r2SCAN run on RbScF₄ (Cmcm, No. 63) finished: calculated density = 3.23 g/cm³, cohesive energy = 5.26 eV per atom
band alignment in G0W0 (on r²SCAN's bands) run on Bi₂Ge₂S₅ (0001) surface (P3̄m1, No. 164) (remark: the crystal distorts in a learned potential) finished: G₀W₀ ionization energy (IE) of the lowest-energy facet = 6.27 eV, electron affinity χ at the G_0W_0 level = 5.26 eV
HSE06 run on half-Heusler LuPtSb finished: calculated bandgap = 0.4 eV
r²SCAN+rVV10 run on NaLiTlMgSbSe4 (R3m) finished: shallow-donor binding energy in the hydrogenic effective-mass approximation = 1.0 meV, orbit radius of a donor electron in the hydrogenic model = 117.6 Å, static relative permittivity εr screening a point charge = 68.4
r²SCAN+rVV10 run on Zn2SbN3 (C2/m) finished: net spin moment = 0.0 μB per atom
HSE06 run on vaterite LuBO3 (C2/c) finished: average volume per atom = 10 Å3/atom [measured: LuBO3 (R-3c): volume = 11.31 Å³/atom (diffraction)]
HSE06 run on Hf(BH₄)₂F₂ (I4̄, No. 82) finished: calculated bandgap = 4.4 eV
r2SCAN run on Fe₂CoGe (F4̄3m, No. 216) finished: average volume per atom = 12 Å3/atom
G0W0 with the Wannier-Mott model (from r²SCAN) run on 2H-SiC (remark: estimated for the indirect exciton, with the direct one at 5.35 eV, and with the binding by the Wannier-Mott model) finished: calculated optical gap E_opt from G_0W_0 plus the Bethe-Salpeter equation = 3.46 eV [measured: band gap = 3.2 eV (2H)]
r2SCAN run on AcVO₄ (010) surface (P2₁/c, No. 14) finished: E_surf = 0.6 J/m2
HSE06+D3 run on Th₂SiTe₂ (R3̄m, No. 166) finished: calculated density = 7.72 g/cm³, energy relative to competing phases = 269 meV atom⁻¹
a learned potential, on slabs that it relaxed and DFT didn't run on Mg₃Sn₂B₄ (P3̄m1, No. 164) finished: average surface energy of the equilibrium crystal shape from slabs relaxed with a machine-learned potential rather than DFT = 0.79 J/m2, percentage area of the dominant form in the equilibrium habit, from slabs optimised with a machine-learned interatomic potential and not DFT = 58 %, flatness of the Wulff construction from slabs optimized with a machine-learned interatomic potential and not with DFT = 2.83, elongation of the Wulff construction from slabs optimized with a machine learning interatomic potential but not with DFT = 1, equilibrium morphology sphericity (slabs optimised by ML potential, not by DFT) = 0.77
HSE06 run on MgInAlP2Se (Pc) finished: calculated direct gap Eg^dir = 2.64 eV
the study of doping limits (r²SCAN+rVV10, against HSE06's band edges) run on Li3NbS4 (I41/amd) finished: p-type pinning energy relative to the VBM = 0.47 eV, n-type doping limit (E_CBM − EF) = 0.13 eV, min(n-type doping limit below CBM, p-type doping limit above VBM) = 0.13 eV
r2SCAN run on HfTi₂C₂Bi (P6₃/mmc, No. 194) finished: B0 = 149 GPa
the study of adsorption in HSE06+D4 (starting from r²SCAN's structures) run on IrCu (001) surface (P4/nmm, No. 129) (remark: on one of two sides that nearly tie) finished: HSE06+D4 adsorption energy of hydrogen = -0.19 eV, HSE06-D4 adsorption energy of H relative to that of CO = 0.97 eV
r²SCAN+rVV10 run on Li₅Al₃Se₆Br₂ (I4̄3m, No. 217) finished: net spin moment = 0.0 μB per atom
r2SCAN run on SmPd₂Pb (001) surface (Pmma, No. 51) finished: E_surf = 0.6 J/m2
PBEsol run on Sc₅Zr₂WN₈ (C2/m, No. 12) finished: heat of formation = -1.9 eV per atom
optB86b-vdW run on Dy₇InI₈Cl₁₆ (P2, No. 3) finished: average volume per atom = 34 Å3/atom
r2SCAN run on MgThO₃ (Pnma, No. 62) finished: net spin moment = 0.0 μB per atom
r2SCAN run on Al₃SbBr₆ (P2₁, No. 4) finished: net spin moment = 0.0 μB per atom
HSE06 run on BeSiO₃ (R3̄c, No. 167) finished: average volume per atom = 7 Å3/atom
r2SCAN run on Ba₃Y₂O₆ (I4/mmm, No. 139) finished: calculated density = 5.54 g/cm³, energy relative to competing phases = 48 meV atom⁻¹, cohesive energy = 6.09 eV per atom